[DFT-LDA] Au2ZnGeTe4 (I-4): V/N = 28.6 Å^3/atom
[PET-OMAD-S (machine-learned potential)] Ga4AlN2As3 (R3m) (remark: without LO-TO splitting): highest Γ-point phonon frequency = 605 cm-1
[GGA-PBEsol] Co3Si (P63/mmc): density of states within about 0.2 eV of the Fermi energy = 1.110 states/eV per atom
[optB88-vdW] RbAu3Si (R3m): lowest zone-center optical phonon frequency (negative if imaginary) = 37.08 cm-1
[PBEsol+D3] cubic CsCdCl3 (Pm-3m), (001) plane strained biaxially by +3%: V/N = 28.9 Å^3/atom; vs measured: unstrained CsCdCl3 (Pm-3m): volume 28.12 Å³/atom (diffraction)
[r2SCAN+rVV10] Zr6CN5 (R32), in the unit cell of Nb6CN5: calculated E_g = 0.00 eV
[GGA-PBEsol] CaO (Pm-3m): ΔE relative to the B1 phase = 461.4 meV/atom
[r2SCAN meta-GGA] Na2ZnCl4 (Cmmm): lowest zone-center optical phonon frequency (negative if imaginary) = 73.81 cm-1, average electronic part of the relative permittivity = 2.598, long-wavelength refractive index n_∞ averaged over polarisation directions = 1.612
[GGA-PBEsol] LaAuCdGe2 (I-4m2): lowest zone-center optical phonon frequency (negative if imaginary) = 24.16 cm-1
[r2SCAN+D3(BJ)] PdS2Cl2 (C2/m): V/N = 20.7 Å^3/atom
[r2SCAN+rVV10] HfTiNi6 (P-6m2): V/N = 11.9 Å^3/atom
[OFR2] InGa4AsP4 (R3m): direction-averaged hole mass m_h (harmonic mean) = 0.216 m0